formula & space group & case & method & remark & atomic volume [Å³ per atom] & lab value \\
\hline
CaMnSb2 & P4/nmm & - & SevenNet-l3i5 (machine-learned potential) & - & 25 & - \\
rhombohedral silver bromide (AgBr$_{3}$) & R$\bar{3}$m, rhombohedral & - & GGA-PBEsol & - & 30 & - \\
tetragonal Sr$_{3}$AlO$_{4}$F & I4/mcm, tetragonal & - & r²SCAN & - & 14 & - \\
tetragonal intermetallic Ta$_{3}$Pb & I$\bar{4}$2m, tetragonal & - & HSE & - & 20 & - \\
rhombohedral cesium potassium indium fluoride (CsKIn$_{2}$F$_{6}$) & R3, rhombohedral & - & r²SCAN & - & 20 & - \\
Ge2S3H2 & R-3 & +1.5% biaxial strain in the (0001) plane & SevenNet-l3i5+D3(BJ) (machine-learned potential) & doubtful: it relaxed to a cell whose proportions differ from the given one's by over 8% & 20 & - \\
Ni12In2AlGa & I4/mmm & - & SevenNet-l3i5 (machine-learned potential) & - & 12 & - \\
orthorhombic tantalum sulfide (Ta$_{2}$S$_{5}$) & Cmmm, orthorhombic & - & GGA-PBEsol & - & 24 & - \\
tetragonal magnesium mercury tin antimonide (MgHgSn$_{2}$Sb$_{4}$) & I$\bar{4}$, tetragonal & - & LDA & - & 33 & - \\
tetragonal intermetallic Ni$_{8}$Li & I4/mmm, tetragonal & - & MACE-MPA-0 (machine-learned potential) & - & 11 & - \\
trigonal Bi$_{2}$STeH$_{2}$ & P$\bar{3}$m1, trigonal & - & r²SCAN & - & 19 & - \\
cubic potassium bismuth nitride (KBiN$_{2}$) & Fd$\bar{3}$m, cubic & - & r²SCAN & - & 27 & - \\
tetragonal intermetallic Cu$_{5}$GaAl$_{4}$ & P4/mmm, tetragonal & - & SOGGA & - & 13 & - \\
BaAg2SiS3Se & Cm & - & MACE-MPA-0 (machine-learned potential) & - & 24 & - \\
monoclinic strontium calcium oxide (SrCa$_{3}$O$_{12}$) & C2, monoclinic & - & GGA-PBEsol & - & 13 & - \\
tetragonal intermetallic MnFeCoNi & I$\bar{4}$m2, tetragonal & under an applied pressure of 6 GPa & MACE-MPA-0 (machine-learned potential) & - & 11 & - \\
trigonal hafnium tin selenide (HfSnSe$_{4}$) & P$\bar{3}$m1, trigonal & (0001) biaxial strain, ε = +1% & r2SCAN+D3(BJ) & - & 26 & - \\
triclinic C$_{6}$H$_{3}$I$_{2}$NSe$_{3}$ & P$\bar{1}$, triclinic & uniaxial strain ε = -1.5% along [010] & r2SCAN+D3(BJ) & - & 18 & - \\
tetragonal intermetallic CrCu$_{5}$ & P4/mmm, tetragonal & - & MACE-MPA-0 (machine-learned potential) & not the ground state & 12 & - \\
monoclinic intermetallic W$_{4}$CuAgGa$_{2}$ & Pm, monoclinic & - & PET-OMat-S (machine-learned potential) & - & 16 & - \\
hexagonal lead monotelluride & P6$_{3}$/mmc, hexagonal & uniaxial strain ε = -2% along [0001] & MACE-MPA-0 (machine-learned potential) & - & 36 & unstrained PbTe (Fm-3m): volume = 33.36 Å³/atom (120 K, diffraction) \\
Pb2ZnSnTe4 & P4/mmm & - & r²SCAN & - & 32 & - \\
MgPb4SSe4 & I4/m & +0.5% biaxial strain in the (001) plane & SG4 & - & 26 & - \\
CoPt4Ni2Cu & P4mm & - & r²SCAN & - & 13 & - \\
Nb3W3Ga2 & R32 & - & GGA-PBEsol & - & 16 & - \\
rhombohedral yttrium titanium nitride (Y$_{5}$Ti$_{3}$N$_{8}$) & R$\bar{3}$m, rhombohedral & uniaxial strain ε = -0.8% along [1$\bar{1}$00] & HSE & - & 12 & - \\
monoclinic intermetallic Ca$_{2}$Ag$_{2}$MnNi$_{7}$ & Pm, monoclinic & - & HSE & doubtful & 16 & - \\
tetragonal calcium silver selenide (CaAg$_{2}$Se$_{4}$) & I4$_{1}$/a, tetragonal & - & GGA-PBEsol & - & 24 & - \\
trigonal barium tungsten oxide (BaW$_{2}$O$_{6}$) & P$\bar{3}$1m, trigonal & - & PET-OMAD-S (machine-learned potential) & - & 15 & - \\
hexagonal cesium gadolinium oxide (CsGdO$_{2}$) & P6$_{3}$/mmc, hexagonal & (0001) biaxial strain, ε = +3% & MACE-MPA-0+D3(BJ) (machine-learned potential) & - & 20 & - \\
trigonal sodium molybdenum fluoride (Na$_{2}$MoF$_{6}$) & P$\bar{3}$1m, trigonal & (10$\bar{1}$0) biaxial strain, ε = -0.75% & PET-OMat-S (machine-learned potential) & - & 14 & - \\
monoclinic Ag$_{2}$HgSiSTe$_{3}$ & Cm, monoclinic & - & MACE-MPA-0+D3(BJ) (machine-learned potential) & - & 29 & - \\